First-principles data

When AuS$_{2}$I (C222$_{1}$) is calculated with rVV10, the V/N is 29.4 A^3/atom.
When Mg$_{2}$MoPt$_{3}$ (P4/mmm) is calculated with mBEEF, the V/N is 14.9 A^3/atom.
When WPdPt (Cmcm) (+3.6% (100) biaxial strain) is calculated with DFT-r2SCAN, the V/N is 15.8 A^3/atom.
When aluminium orthovanadate (AlVO$_{4}$) (F$\bar{4}$3m) (at p = 4.5 GPa) is calculated with DFT-HSE06, the V/N is 20.0 A^3/atom.
When Rh$_{2}$CoAl$_{4}$ (R$\bar{3}$m) is calculated with DFT-HSE06, the V/N is 14.0 A^3/atom.
When ZnCuO$_{2}$ (P4/mmm) is calculated with HSE06+D3(BJ), the V/N is 9.2 A^3/atom.
We ran DFT-PBEsol on VSbO$_{5}$ (C2/c) and found that its V/N is 14.6 A^3/atom.
When ordered Ge$_{0.5}$Si$_{3.5}$C (R3m) (at p = 6 GPa) is calculated with DFT-PBEsol, the V/N is 15.4 A^3/atom.
When barium trisulfide (BaS$_{3}$) (P$\bar{4}$2$_{1}$m) is calculated with DFT (LDA), the V/N is 22.8 A^3/atom. In experiments on BaS3 (P21212), the volume is 24.16 Å³/atom (diffraction).
When PtMgIn (F-43m) is calculated with DFT (LDA), the V/N is 20.3 A^3/atom.
When SrAu$_{5}$Zn (I$\bar{4}$m2) is calculated with DFT-HSE06, the V/N is 19.9 A^3/atom.
When ordered In$_{0.2}$Al$_{0.8}$N (R3m) is calculated with DFT-r2SCAN, the V/N is 11.4 A^3/atom.
When Nb$_{8}$Hf (I4/mmm) is calculated with GFN1-xTB (tight binding), the V/N is 19.9 A^3/atom.
We ran vdW-DF-C09 on Na$_{2}$CaGeCl$_{6}$ (R3) (-0.75% (0001) biaxial strain) and found that its V/N is 24.8 A^3/atom.
When Ti$_{3}$VC$_{2}$Si$_{2}$ (P3m1) is calculated with r²SCAN+rVV10, the V/N is 12.3 A^3/atom.
When MgO2 (Pa-3) (+3% uniaxial strain along [001]) is calculated with DFT-PBEsol, the V/N is 9.6 A^3/atom.
We ran DFT (LDA) on ordered Si$_{0.5}$Ge$_{0.5}$Cl$_{2}$ (Pmn2$_{1}$) (+3% (100) biaxial strain) and found that its V/N is 26.9 A^3/atom.
We ran r²SCAN+SOC on CsMg$_{4}$PAs$_{2}$ (P4/mmm) (+2% (100) biaxial strain) and found that its V/N is 27.3 A^3/atom.
We ran HISS on Sr$_{3}$SSe$_{2}$ (P$\bar{3}$m1) (uniaxial strain ∥ [1$\bar{1}$00]: -0.5%) and found that its V/N is 29.4 A^3/atom.
When Ca$_{4}$Au$_{4}$AsP$_{3}$ (Imm2) is calculated with DFT-r2SCAN, the V/N is 21.2 A^3/atom.
When ordered In$_{0.8}$Ga$_{0.2}$Sb (Imm2) is calculated with DFT-HSE06, the V/N is 33.8 A^3/atom.
When Cs$_{2}$Sr$_{2}$PBi (P4mm) is calculated with DFT-PBEsol, the V/N is 42.7 A^3/atom.
We ran LAK on bismuth oxysulphide (Bi$_{2}$O$_{2}$S) (Fmmm) and found that its V/N is 18.6 A^3/atom.
When Sr$_{2}$LaFeO$_{6}$ (Fm$\bar{3}$m) is calculated with MACE-MPA-0 (machine-learned potential) (remark: not the ground state), the V/N is 14.5 A^3/atom.
We ran vdW-DF-C09 on Mg$_{2}$ZnN$_{2}$ (I4/mmm) (uniaxial strain ∥ [100]: -1%) and found that its V/N is 11.9 A^3/atom.
We ran TM on MoCu (P63/mmc) and found that its V/N is 14.9 A^3/atom.
We ran HSE06+D3(BJ) on ZrSn$_{2}$S$_{4}$Se$_{2}$ (P3m1) (at p = 1 GPa) and found that its V/N is 21.9 A^3/atom.
When Lu$_{2}$O$_{2}$Te (P$\bar{3}$m1) (+0.5% (10$\bar{1}$0) biaxial strain) is calculated with PET-OMat-S (machine-learned potential), the V/N is 18.0 A^3/atom.
When Pd$_{4}$PtAg$_{4}$ (I4/mmm) is calculated with SG4, the V/N is 15.4 A^3/atom.
When RbTl$_{2}$NbSe$_{4}$ (I$\bar{4}$2m) (at p = 2 GPa) is calculated with r²SCAN+rVV10, the V/N is 29.5 A^3/atom.
When Pd4Pt4Ag (I4/mmm) is calculated with DFT-r2SCAN, the V/N is 15.3 A^3/atom.
We ran MACE-MPA-0 (machine-learned potential) on alpha-divanadium pentoxide (Pmmn) (uniaxial strain ∥ [010]: +3%) (remark: doubtful: it relaxed to a cell whose proportions differ from the given one's by over 8%) and found that its V/N is 14.3 A^3/atom. Measurements on unstrained V2O5 (Pmmn) find a volume of 12.65 Å³/atom (diffraction).